Co3Au (Pm-3m), under uniaxial strain of +3% in the [111] direction / optB88-vdW / DOS near E_F (about ±0.2 eV): 1.061 states/eV per atom / average Fermi velocity: 3.329 10⁵ m/s / spin polarization ratio near the Fermi energy: -73.83 % / maximum atom-resolved spin moment: 1.652 μB
Ni3AlB6O15 (R3) / PBE+U / volume per atom: 10.8 Å^3/atom
ordered PbS0.75Se0.125Te0.125 (R-3m), uniaxially strained by -1.5% along [0001], zero transverse strain / PBE / conduction-band effective mass: 0.15 m_e
VSTe, two-dimensional crystal / PBE / net magnetic moment μ: 0.25 μB/atom
Mg3S2Se (P-3m1), +1% (11-20) biaxial strain / HSE06@PBE / theoretical minimum vertical band gap: 3.933 eV
Ca3Mn2O7 (Cmcm) / r2SCAN / maximum atom-resolved spin moment: 2.571 μB
ordered HfS0.5Se1.5 (P-3m1), +2% (0001) biaxial strain / LDA (VWN) / theoretical band gap: 0.39 eV; vs expt.: unstrained HfS0.5Se1.5 (alloy, P-3m1): band gap 1.35 eV (300 K, optical absorption edge)
ordered Sn0.2Ge0.4Si0.4 (Cm) / GFN1-xTB (tight binding) / volume per atom: 24.6 Å^3/atom
tin selenide, two-dimensional crystal / HSE06 / theoretical minimum vertical band gap: 1.201 eV
wurtzite InP (P63mc) / r2SCAN / E_f: -0.37 eV/atom; vs expt.: InP (F-43m): formation enthalpy -88.7 kJ/mol, or -0.46 eV/atom (298 K)
BiScTe3, two-dimensional crystal / LDA (remark: doubtful) / electron affinity (EA): 3.55 eV
tin nitride (P31c) / PBEsol / frequency of the lowest Γ-point optical mode (negative values denote imaginary frequencies): 57.94 1/cm
barium metasilicate (Amm2), +1% (001) biaxial strain / PBEsol / unit-cell parameter a: 3.224 Å / lattice constant b: 6.397 Å / c lattice constant: 6.464 Å / theoretical density: 5.317 g/cm³ / mean nearest-neighbour distance: 1.870 Å / minimum first-shell coordination distance d_min of O: 1.621 Å; vs expt.: unstrained BaSiO3 (P212121): density 4.4 g/cm³ (given as specific gravity)
w-boron nitride (P63mc), under biaxial strain of +2% in the (10-10) plane, other dimensions fixed / GFN1-xTB (tight binding) / frequency of the lowest Γ-point optical mode (negative values denote imaginary frequencies): 451.7 1/cm
ordered In0.5Al0.5As0.5P0.5 (Pmm2) / PBE / theoretical band gap: 1.10 eV
ordered Ge0.2Si0.8 (R3m) / GFN1-xTB (tight binding) / frequency of the lowest Γ-point optical mode (negative values denote imaginary frequencies): 54.66 1/cm
tantalum phosphide (P-6m2), under biaxial strain of -2.25% in the (11-20) plane, other dimensions fixed / r2SCAN+rVV10 / DOS near E_F (about ±0.2 eV): 0.139 states/eV per atom
magnesium tin nitride (P3m1) / PET-OMat-S (machine-learned potential) (remark: without LO-TO splitting) / maximum zone-center phonon frequency (no LO-TO splitting): 630 1/cm
WReS2Se2 (P-6m2), external pressure of 4 GPa / LDA (remark: doubtful) / total density of states (TDOS) at E_F: 0.814 states/eV per atom
niobium arsenide (I41md), same cell size and shape as NbP / PBEsol / c44: 100.5 GPa / Voigt-Reuss-Hill Poisson ratio ν_VRH: 0.316 / longitudinal sound speed in the polycrystalline material: 6.828 km/s / transverse acoustic velocity v_T in polycrystalline form: 3.544 km/s / θ_D^el: 473.2 K; vs expt.: unstrained NbAs (Weyl semimetal phase, I41md): Debye temperature 450 K (single crystal, calorimetric, thermal relaxation calorimetry)
epsilon-ditungsten carbide, +1.2% (10-10) biaxial strain / PET-OMat-S (machine-learned potential) / strain-induced change in total energy: 6.061 meV per atom / mean in-plane stress σ_∥ (positive = tensile): 6.139 GPa
ordered Ga0.8Al0.2P (I-4m2) / LDA / hole effective mass (harmonic mean over directions): 0.227 m_e
ordered GeS1.5Se0.5 (P3m1), same cell size and shape as Sn2S3Se / PBE+D3(BJ) / frequency of the lowest Γ-point optical mode (negative values denote imaginary frequencies): 12.25 1/cm
ordered W0.75Mo0.25Se0.5Te1.5 (Pm) / r2SCAN+D3(BJ) / unit-cell parameter a: 6.147 Å / lattice constant b: 3.445 Å / c lattice constant: 13.92 Å / theoretical density: 8.857 g/cm³ / mean nearest-neighbour distance: 2.686 Å / interaxial angle β in the conventional cell: 91.72 deg